| crystal | symmetry | case | theory | result | observed |
|---|---|---|---|---|---|
| Ta4GaZnC2 | No. 187 | - | SOGGA | average DOS within approximately ±0.2 eV of the Fermi level 0.345 states/eV per atom | - |
| RuIrPbO6 | No. 149 | at 8 gigapascals | DFT (r2SCAN) | average DOS within approximately ±0.2 eV of the Fermi level 0.297 states/eV per atom; electron spin polarization in an energy window around E_F 79.51 %; maximum spin magnetic moment on a single atom 1.261 μB | - |
| TiAg | No. 51 | - | DFT (LDA) | average DOS within approximately ±0.2 eV of the Fermi level 1.449 states/eV per atom; average band velocity magnitude at E_F 2.403 10⁵ m/s; electron spin polarization in an energy window around E_F -8.87 %; maximum spin magnetic moment on a single atom 0.344 μB | - |
| W4Pt | R-3m | - | hybrid DFT (HSE06) | average DOS within approximately ±0.2 eV of the Fermi level 0.703 states/eV per atom | - |
| Sc3GaC | No. 194 | - | SOGGA | average DOS within approximately ±0.2 eV of the Fermi level 0.305 states/eV per atom | - |
| Ti2PtPdCu2Al2 | P-4m2 | - | DFT (LDA) | average DOS within approximately ±0.2 eV of the Fermi level 0.472 states/eV per atom | - |
| Ru4NiPdAl4 | No. 38 | [001] axis strained by -1.5%, remaining dimensions unchanged | rev-vdW-DF2 | average DOS within approximately ±0.2 eV of the Fermi level 1.040 states/eV per atom | - |
| WGe | No. 198 | - | HSE12 | average DOS within approximately ±0.2 eV of the Fermi level 0.410 states/eV per atom | - |
| ScHf5 | No. 189 | - | LAK | average DOS within approximately ±0.2 eV of the Fermi level 0.588 states/eV per atom | - |
| Cu3AsSe4 | I-42m | +1.5% shear strain between [110] and [001] | DFT (PBEsol) | average DOS within approximately ±0.2 eV of the Fermi level 0.335 states/eV per atom; E(ε) − E(0) 0.502 meV atom⁻¹; shear stress 0.500 GPa | - |
| NbZrMo4 | No. 216 | - | MS2 | average DOS within approximately ±0.2 eV of the Fermi level 0.664 states/eV per atom | - |
| V4NiGa | No. 65 | lattice fixed to that of V4AuGa | DFT (r2SCAN) | average DOS within approximately ±0.2 eV of the Fermi level 1.580 states/eV per atom; ħω_p (directional average) 3.243 eV; ⟨ρλ⟩ (orientational average) 9.614 10⁻¹⁶ Ω m² | - |
| cubic lanthanum dihydride | - | under biaxial strain of +2% in the (110) plane | DFT (r2SCAN) | average DOS within approximately ±0.2 eV of the Fermi level 0.314 states/eV per atom; average band velocity magnitude at E_F 5.220 10⁵ m/s; ħω_p (directional average) 3.889 eV; ⟨ρλ⟩ (orientational average) 17.72 10⁻¹⁶ Ω m²; E(ε) − E(0) 5.182 meV atom⁻¹; mean in-plane stress σ_∥ (positive = tensile) 2.643 GPa | LaH2 (Fm-3m): plasma energy = 3.88 eV (film, ellipsometry) |
| HfCu | No. 129 | - | DFT (PBEsol) | average DOS within approximately ±0.2 eV of the Fermi level 0.529 states/eV per atom; average band velocity magnitude at E_F 4.917 10⁵ m/s; modulus of rigidity (Hill average) 61.53 GPa; polycrystalline Young's modulus (Hill) 160.9 GPa; elastic modulus C11 197.3 GPa; elastic modulus C12 97.74 GPa | - |
| Li2AuSi | No. 216 | - | DFT (LDA) | average DOS within approximately ±0.2 eV of the Fermi level 0.255 states/eV per atom; average band velocity magnitude at E_F 9.685 10⁵ m/s | - |
| Cu5In | P-62m | - | DFT (PBEsol) | average DOS within approximately ±0.2 eV of the Fermi level 0.296 states/eV per atom | - |